Task: estimate the r²SCAN result for Na$_2$Zn$_2$O$_3$ (P4$_3$2$_1$2).
Answer: atomic volume 12.7 Å^3/atom
In the lab, Na2Zn2O3 (P21/c) shows a volume of 12.91 Å³/atom (diffraction).

Q: What does r²SCAN+rVV10 give for Li$_3$Ir$_2$In$_3$ (R3m)?
A: The atomic volume is 16.2 Å^3/atom.

Task: estimate the r²SCAN result for lead molybdenum sulfide Chevrel phase.
Answer: atomic volume 19.2 Å^3/atom
In the lab, it shows a volume of 18.63 Å³/atom (diffraction).

Task: estimate the HSE result for cubic double perovskite barium zinc tungstate.
Answer: atomic volume 13.4 Å^3/atom
In experiments on Ba2ZnWO6 (Fm-3m), the volume is 13.37 Å³/atom (diffraction).

Task: estimate the r²SCAN result for HfRuGe (P$\bar{6}$2m).
Answer: atomic volume 16.2 Å^3/atom

Q: What does r²SCAN give for FeSi-type cobalt monosilicide?
A: The atomic volume is 10.5 Å^3/atom.

Task: estimate the r²SCAN result for LuBiO$_3$ (R3c).
Answer: atomic volume 15.3 Å^3/atom

Task: estimate the r²SCAN result for Hg$_3$SeS$_2$ (Imm2).
Answer: atomic volume 27.2 Å^3/atom

Q: What does r²SCAN give for BaCu$_2$As$_4$ (Fddd)?
A: The atomic volume is 22.2 Å^3/atom.

Q: What does r²SCAN give for SrCuScTe$_3$ (Pnma)?
A: The atomic volume is 28.1 Å^3/atom.

Q: What does r²SCAN give for marcasite-type RuP2 (Pnnm)?
A: The atomic volume is 14.6 Å^3/atom.
When RuP2 (Pnnm) is measured, the volume is 14.42 Å³/atom (diffraction).

Q: What does r²SCAN give for LaPd$_2$Al$_3$ (P6/mmm)?
A: The atomic volume is 18.6 Å^3/atom.
In the lab, it shows a volume of 18.51 Å³/atom (diffraction).

Task: estimate the r²SCAN+rVV10 result for lanthanum magnesium titanate (P2$_1$/c).
Answer: atomic volume 12.1 Å^3/atom
When it is measured, the volume is 12.10 Å³/atom (diffraction).

Task: estimate the r²SCAN+rVV10 result for IrGe (Pnma).
Answer: atomic volume 15.4 Å^3/atom
In the lab, it shows a volume of 15.37 Å³/atom (diffraction).

Q: What does HSEsol give for Ag2Ga2Te3S (C2)?
A: The atomic volume is 27.2 Å^3/atom.

Task: estimate the r²SCAN+rVV10 result for BaSn$_3$S$_4$ (Pm).
Answer: atomic volume 26.4 Å^3/atom

Q: What does GGA-PBEsol give for NiAs-type scandium monotelluride?
A: The atomic volume is 24.5 Å^3/atom.

Task: estimate the r²SCAN+rVV10 result for Na2CdS2 (Ibam).
Answer: atomic volume 23.1 Å^3/atom

Q: What does r²SCAN give for Au$_2$Al$_3$ (P$\bar{3}$m1)?
A: The atomic volume is 17.6 Å^3/atom.

Q: What does r²SCAN+rVV10 give for CsLa2AgS4 (Cmcm)?
A: The atomic volume is 28.1 Å^3/atom.

Q: What does r²SCAN give for ZnTe (P63mc)?
A: The atomic volume is 28.5 Å^3/atom.
In the lab, ZnTe (F-43m) shows a volume of 28.22 Å³/atom (diffraction).

Task: estimate the r²SCAN result for Zr4BN2 (Cmcm).
Answer: atomic volume 14.3 Å^3/atom

Task: estimate the r²SCAN result for Li$_4$NiAl$_4$Si$_4$ (P$\bar{4}$3m).
Answer: atomic volume 15.8 Å^3/atom

Task: estimate the r²SCAN result for BaPd$_2$Bi (Pnma).
Answer: atomic volume 25.9 Å^3/atom

Task: estimate the r²SCAN result for B1 yttrium arsenide.
Answer: atomic volume 24.7 Å^3/atom
Experimentally, it has a volume of 24.21 Å³/atom (diffraction).

Task: estimate the HSE result for GaAl$_3$O$_6$ (P$\bar{1}$).
Answer: atomic volume 9.6 Å^3/atom

Task: estimate the r²SCAN result for Pd2Ge (Pnma).
Answer: atomic volume 15.1 Å^3/atom

Q: What does r²SCAN give for cubic CHoRu₃ (Pm3̄m)?
A: The atomic volume is 14.0 Å^3/atom.

Q: What does r²SCAN give for Hf$_3$SnO$_8$ (P$\bar{1}$)?
A: The atomic volume is 11.7 Å^3/atom.

Task: estimate the r²SCAN+rVV10 result for DyTiO3Cl (C2/m).
Answer: atomic volume 14.7 Å^3/atom

Task: estimate the r²SCAN result for Tl3GeTe3 (P-1).
Answer: atomic volume 35.5 Å^3/atom

Task: estimate the r²SCAN+rVV10 result for MnIn$_2$F$_6$ (P$\bar{1}$).
Answer: atomic volume 13.5 Å^3/atom